DFT results

tialite (dialuminium titanium pentaoxide), 300 K
functional: r2SCAN
lattice thermal conductivity: 13 W/m·K
κ_lat without phonon-isotope scattering: 13 W/m·K
κL at 100 nm grain size: 6.7 W/m·K
lattice thermal diffusivity (D_lat): 4.5 mm²/s
constant-volume volumetric heat capacity ρc_v: 2.76 MJ/(m³ K)
heat-capacity-weighted anharmonic linewidth-to-frequency ratio in percent: 2.4
lab value: thermal conductivity 2 W/(m K) (tialite, ceramic, sintered at 1500 C, density only 2.9-3.0 g/cm3)

monoclinic barium indium arsenide (Ba3In2As4) in #15
functional: r²SCAN+rVV10
Ba phonon band center: 78 cm^-1
In phonon band center: 117 cm^-1
As phonon band center: 137 cm^-1

Mg5CdS6 in C2/m
functional: r2SCAN
hole–LO-phonon Fröhlich coupling αh: 1.96
polaronic binding energy of a hole: 92 meV
polaron-renormalized hole effective mass: 1.0 mₑ
average ħω_LO: 46 meV

rhombohedral calcium hafnium oxide (CaHfO3) in #148
functional: r2SCAN
phonon free energy at 50 K: 62 meV per atom
phonon free energy at 100 K: 61 meV per atom
phonon free energy at 200 K: 52 meV per atom
phonon free energy at 298 K: 35 meV per atom
phonon free energy at 600 K: -54 meV per atom
phonon free energy at 1000 K: -227 meV per atom

hexagonal Er-Ag-Sn compound ErAgSn in #186, free holes
functional: r²SCAN with spin–orbit coupling
remark: The undoped crystal's own electrons and holes change the coefficient by 10 μV/K or more up to 10²⁰ per cm³ at 300 K, up to 10²⁰ at 600 K and up to 10²¹ at 900 K, and the second set's often at heavier doping and lower temperature too. Those values, of which some even have their sign reversed, hang on the overlap, and on giving electrons and holes the same relaxation time. r2SCAN can close a real gap. In the DFT code and without spin-orbit coupling, HSE06 gives these bands no gap
thermopower at 300 K for a doping level of 1e+18 cm⁻³: -14 uV/K
thermopower at 300 K for a doping level of 1e+19 cm⁻³: -14 uV/K
thermopower at 300 K for a doping level of 1e+20 cm⁻³: -14 uV/K
thermopower at 300 K for a doping level of 1e+21 cm⁻³: 7 uV/K

monoclinic AgFMoO3 in #11, free holes
functional: HSE06 with spin–orbit coupling
thermopower at 900 K for a doping level of 1e+18 cm⁻³: 857 uV/K
thermopower at 900 K for a doping level of 1e+19 cm⁻³: 658 uV/K
thermopower at 900 K for a doping level of 1e+20 cm⁻³: 460 uV/K
thermopower at 900 K for a doping level of 1e+21 cm⁻³: 261 uV/K

monoclinic thallium lead hafnium sulfide (Tl2PbHfS4) in #15, 300 K
functional: r²SCAN+rVV10
frequency ω at which the normalized cumulative κL of 100 nm grains reaches 50%: 27 cm^-1
frequency ω at which the normalized cumulative κL of 100 nm grains reaches 90%: 136 cm^-1

monoclinic lithium iron(III) diphosphate (LiFeP2O7) in #4, 600 K
functional: r²SCAN+U
frequency ω at which the normalized cumulative κL of 100 nm grains reaches 50%: 67 cm^-1
frequency ω at which the normalized cumulative κL of 100 nm grains reaches 90%: 225 cm^-1

Pt3In7 in Im-3m
functional: r2SCAN
TCR at 300 K: 0.34 % per K
77 K resistivity: 2.9 micro-ohm cm
electrical resistivity ρ at 300 K of a 8 nm wire oriented along the most favourable of the three axes: 45 micro-ohm cm
300 K current-weighted mean free path of conduction electrons: 15 nm
Drude relaxation time at 300 K: 16 fs
carrier thermal conductivity at 300 K according to the Wiedemann–Franz law: 52 W/m·K

tetragonal AsNiO4 in #109
functional: r²SCAN+U
phonon free energy at 50 K: 79 meV per atom
phonon free energy at 100 K: 79 meV per atom
phonon free energy at 200 K: 73 meV per atom
phonon free energy at 298 K: 61 meV per atom
phonon free energy at 600 K: -9 meV per atom
phonon free energy at 1000 K: -155 meV per atom

trigonal barium calcium arsenide (BaCa2As2) in #164, 300 K
functional: r²SCAN+rVV10
lattice thermal conductivity along the a axis within a single 100 nm grain: 2.5 W/m·K
intragranular κ_lat along the b axis (grain size 100 nm): 2.5 W/m·K
c-axis lattice thermal conductivity of a single 100 nm grain: 1.8 W/m·K

perovskite lanthanum rhodium oxide
functional: r2SCAN
phonon free energy at 50 K: 59 meV per atom
phonon free energy at 100 K: 57 meV per atom
phonon free energy at 200 K: 47 meV per atom
phonon free energy at 298 K: 28 meV per atom
phonon free energy at 600 K: -65 meV per atom
phonon free energy at 1000 K: -246 meV per atom

Ag2HgGeTe3Se in Cm, holes
functional: HSE06 with spin–orbit coupling
thermopower at 300 K for a doping level of 1e+18 cm⁻³: 330 uV/K
thermopower at 300 K for a doping level of 1e+19 cm⁻³: 165 uV/K
thermopower at 300 K for a doping level of 1e+20 cm⁻³: 82 uV/K
thermopower at 300 K for a doping level of 1e+21 cm⁻³: 44 uV/K

tetragonal magnesium hafnium nitride (MgHfN2) in #141, mobile electrons
functional: HSE06 with spin–orbit coupling
max. power factor/τ (T = 300 K): 3.3 ×10¹⁰ W/(m K² s)
max. power factor/τ (T = 600 K): 9.1 ×10¹⁰ W/(m K² s)
max. power factor/τ (T = 900 K): 17 ×10¹⁰ W/(m K² s)

tetragonal beryllium cadmium tin arsenide (BeCdSn2As4) in #82
functional: r²SCAN+rVV10 and r²SCAN
highest thickness-shear piezoelectric coupling K²: 0.0 %
thin-film piezo coefficient e31f (max.): 0.06 C/m2
largest energy harvesting figure of merit e31,f²/ε: 0 GPa

orthorhombic strontium bismuth aluminum sulfide (Sr2BiAlS5) in #36, 600 K
functional: r2SCAN
median speed of the phonons responsible for heat conduction along the hardest heat-flow direction: 1.7 km s⁻¹
τ_median of heat carriers along the axis of smallest κ: 8.7 ps

monoclinic Ag2HgS3SeSn in #8
functional: r²SCAN with spin–orbit coupling
remark: The undoped crystal's own electrons and holes change the coefficient by 10 μV/K or more up to 10¹⁸ per cm³ at 300 K, up to 10¹⁹ at 600 K and up to 10²⁰ at 900 K, and the second set's often at heavier doping and lower temperature too. Those values, of which some even have their sign reversed, hang on the gap, and on giving electrons and holes the same relaxation time. r2SCAN usually makes a gap too narrow. HSE06 gives these bands a gap of 0.83 eV
undoped Seebeck coefficient along the third-best conducting direction at 300 K: -288 uV/K
undoped Seebeck coefficient along the third-best conducting direction at 600 K: -151 uV/K
undoped Seebeck coefficient along the third-best conducting direction at 900 K: -114 uV/K

orthorhombic FeO7SbY2 in #74
functional: r²SCAN+U and HSE06
maximum polar-mode LO frequency ωLO: 778 cm^-1

elpasolite F6GaKRb2 in #225
functional: r2SCAN
remark: has imaginary modes
phonon ω_min (imaginary modes negative): -40 cm^-1
phonon cut-off frequency ν_max: 549 cm^-1

YRhB4 in Pbam
functional: r2SCAN
r.m.s. amplitude of vibration of boron parallel to the a axis at 298 K: 0.061 Å
r.m.s. amplitude of vibration of boron parallel to the b axis at 298 K: 0.062 Å
u_rms of B along c at 298 K: 0.069 Å

CaAl9ZrO15(BO3) in P63/m, at 300 K
functional: r2SCAN
phonon frequency below which 50% of the heat is carried: 105 cm^-1
phonon frequency below which 90% of the heat is carried: 336 cm^-1

tetragonal hexalithium disilicate (Li6Si2O7) in #113, free holes
functional: HSE06 with spin–orbit coupling
remark: The holes are so heavy that they may hop rather than move in bands, which the calculation assumes
thermopower at 600 K for a doping level of 1e+18 cm⁻³: 848 uV/K
thermopower at 600 K for a doping level of 1e+19 cm⁻³: 650 uV/K
thermopower at 600 K for a doping level of 1e+20 cm⁻³: 452 uV/K
thermopower at 600 K for a doping level of 1e+21 cm⁻³: 254 uV/K

Ba2MgAsP in Cmc21, at 600 K
functional: r²SCAN+rVV10
phonon frequency below which 50% of the heat is carried: 37 cm^-1
phonon frequency below which 90% of the heat is carried: 140 cm^-1

α-antimony dioxide
functional: r2SCAN
average second-order on-site IFC of Sb atoms: 394 N/m
average second-order on-site IFC of O atoms: 223 N/m

tetragonal FGaO in #92, 300 K
functional: r2SCAN
lattice contribution to the thermal conductivity parallel to a: 6.0 W/m·K
lattice contribution to the b-axis thermal conductivity: 6.0 W/m·K
κL,c: 18 W/m·K

Na3Li3In2F12 in Ia-3d
functional: r2SCAN
root-mean-square displacement of Na along one axis at 298 K: 0.135 Å
root-mean-square displacement of Li along one axis at 298 K: 0.124 Å
root-mean-square displacement of In along one axis at 298 K: 0.099 Å
root-mean-square displacement of F along one axis at 298 K: 0.128 Å

1T-hafnium(IV) selenide
functional: r²SCAN+rVV10 and r²SCAN
position of the strongest Raman peak: 203 cm^-1
percentage of the total Raman spectral area in the strongest line: 83
Raman scattering efficiency S of the strongest mode: 5200 ×10⁻⁹ per cm per sr
spectrally integrated Raman efficiency (all bands): 6200 ×10⁻⁹ per cm per sr
mean ε∞: 9.49
lab value: electronic permittivity 8.05 (in the basal plane, infrared reflectivity)

tetragonal BaFGaO4Sr2 in #140, 600 K
functional: r2SCAN
lattice thermal conductivity along the a axis within a single 100 nm grain: 1.4 W/m·K
intragranular κ_lat along the b axis (grain size 100 nm): 1.4 W/m·K
c-axis lattice thermal conductivity of a single 100 nm grain: 1.5 W/m·K

trigonal ordered Cd0.5Zn0.5Te in #156, 300 K
functional: r²SCAN+rVV10
lattice thermal conductivity: 4.8 W/m·K
κ_lat without phonon-isotope scattering: 4.9 W/m·K
κL at 100 nm grain size: 2.8 W/m·K
lattice thermal diffusivity (D_lat): 3.8 mm²/s
constant-volume volumetric heat capacity ρc_v: 1.28 MJ/(m³ K)
heat-capacity-weighted anharmonic linewidth-to-frequency ratio in percent: 1.7
lab value: Cd0.5Zn0.5Te (alloy, F-43m): thermal conductivity 2.473 W/(m K) (295 K, photopyroelectric diffusivity and effusivity)

tetragonal silver zirconium selenide (Ag4ZrSe4) in #121
functional: r²SCAN and r²SCAN+rVV10
maximum polar-mode LO frequency ωLO: 279 cm^-1

rhombohedral B2CrGaO6 in #148, 600 K
functional: r²SCAN+U
heat-carrier mean free path (median): 28 nm
thermal-conductivity-weighted median phonon group velocity: 4.8 km s⁻¹
median τph (heat carriers): 5.3 ps

monoclinic B10La2O19Y in #5
functional: PBEsol
maximum polar-mode LO frequency ωLO: 1472 cm^-1